Computed values

According to DFT-LDA, Ta4AlC3 (space group P63/mmc) has a bulk modulus of 259 GPa. In the lab, it shows a bulk modulus of 261 GPa (powder, anvil cell compression).
According to vdW-DF2, Reuss's bound, as under hydrostatic pressure, CrVO4-type InVO$_{4}$ has a bulk modulus of 69 GPa. Experiment gives it a bulk modulus of 69 GPa (powder, synchrotron X-ray diffraction in a diamond-anvil cell).
According to HSE06, Reuss's bound, as under hydrostatic pressure, jamesonite Pb$_{4}$FeSb$_{6}$S$_{14}$ has a bulk modulus of 22 GPa.
According to HSE06 hybrid DFT, Li$_{2}$GeO$_{3}$ (space group Cmc2$_{1}$) has a bulk modulus of 73 GPa.
According to revPBE+D3, Sr (space group Fm-3m) has a bulk modulus of 12 GPa. As measured, it has a bulk modulus of 11.6 GPa (298 K, isothermal).
At the r2SCAN0 level, LiIn (space group Fd-3m) shows a bulk modulus of 45 GPa. In experiments on it, the bulk modulus is 39 GPa (NaTl type).
According to PBE+D3, Zr$_{2}$InC MAX phase has a bulk modulus of 128 GPa. As measured, Zr2InC (P63/mmc) has a bulk modulus of 127 GPa (211 MAX phase, hexagonal, powder, high-pressure XRD in DAC).
According to revPBE, fcc Ir (space group Fm-3m) has a bulk modulus of 338 GPa. In the lab, it shows a bulk modulus of 370.37 GPa (cubic, 298 K).
According to DFT-LDA, NaCl-type YbTe has a bulk modulus of 50 GPa. Measurements on YbTe (Fm-3m) find a bulk modulus of 46 GPa.
According to revPBE, Ti3SiC2 (space group P63/mmc) has a bulk modulus of 178 GPa. As measured, it has a bulk modulus of 206 GPa (MAX phase).
According to DFT (PBEsol), 1T-TiSe$_{2}$ has a bulk modulus of 36 GPa.
According to rev-vdW-DF2, rocksalt YbS has a bulk modulus of 69 GPa. In the lab, YbS (Fm-3m) shows a bulk modulus of 72 GPa (298 K).